| Compound | Symmetry | Case | Method | Remark | Result | experimental value |
|---|---|---|---|---|---|---|
| NpOSe | P4/nmm | neutral Se vacancy, 24-atom cell, from the pure elements | SCAN+rVV10 | doubtful: it includes the strain energy of another functional's geometry | E_form 1.92 eV | - |
| ordered Ga0.5Al2.5N2P | No. 156 | P_N^0 center (site 2 of 4), 36-site supercell | r2SCAN | - | average outward relaxation of the first-neighbor shell around the defect 0.318 Å; maximum host-atom displacement 0.340 Å | - |
| WCrO4 | No. 65 | - | PBEsol | not the ground state | density of electronic states g(E) within roughly 0.4 eV on either side of the Fermi level 0.288 states/eV per atom; DOS spin polarization near E_F 6.65 %; largest on-site spin moment 2.434 Bohr magnetons | - |
| CoGeO3 | C2/c | (001) surface, 4.9 Å film | r2SCAN+rVV10 | - | magnetic moment 0.60 μB per atom | - |
| MgLa2Sn9 | No. 123 | - | r2SCAN+SOC | - | density of electronic states g(E) within roughly 0.4 eV on either side of the Fermi level 0.471 states/eV per atom | - |
| Co5Ni6Cu | Cmmm | Fe substituting for Co (site 2 of 3), 1 in 15 | PBEsol | - | density of electronic states g(E) within roughly 0.4 eV on either side of the Fermi level 1.081 states/eV per atom; DOS spin polarization near E_F -66.84 %; cell spin magnetic moment 37.72 Bohr magnetons; largest on-site spin moment 2.666 Bohr magnetons | - |
| CASN (CaAlSiN3) | No. 4 | (100) facet, 9.8 Å thick film | PET-OMAD-S (machine-learned potential) | - | surface energy 1.54 J m⁻² | - |
| Ti5Ta3C4 | No. 8 | V_Ta^0 center (site 1 of 3), 24-site supercell | r2SCAN | - | density of electronic states g(E) within roughly 0.4 eV on either side of the Fermi level 0.548 states/eV per atom | - |
| ordered In0.5Al0.5As0.375Sb0.625 | No. 8 | Sb_As^0 center (site 1 of 2), 32-site supercell | r2SCAN | - | calculated largest energy gap near the Fermi level 0.691 eV; calculated E_LUMO − E_HOMO 0.691 eV | - |
| L12 VPt3 | - | - | LDA | - | magnetic moment 0.31 μB per atom | saturation moment per atom 0.025 μB (4.2 K, high-field magnetization to 150 kOe) |
| Sc2ZrN3(10-10) | No. 164 | 13.8 Å thick film | HSE06 | doubtful: it includes the strain energy of another functional's geometry | surface energy 2.77 J m⁻² | - |
| Ge6STe5 | No. 1 | V_Ge^0 center (site 6 of 6), supercell size: 24 atoms, reference: pure elements | WC | doubtful: it includes the strain energy of another functional's geometry | E_form 0.53 eV | - |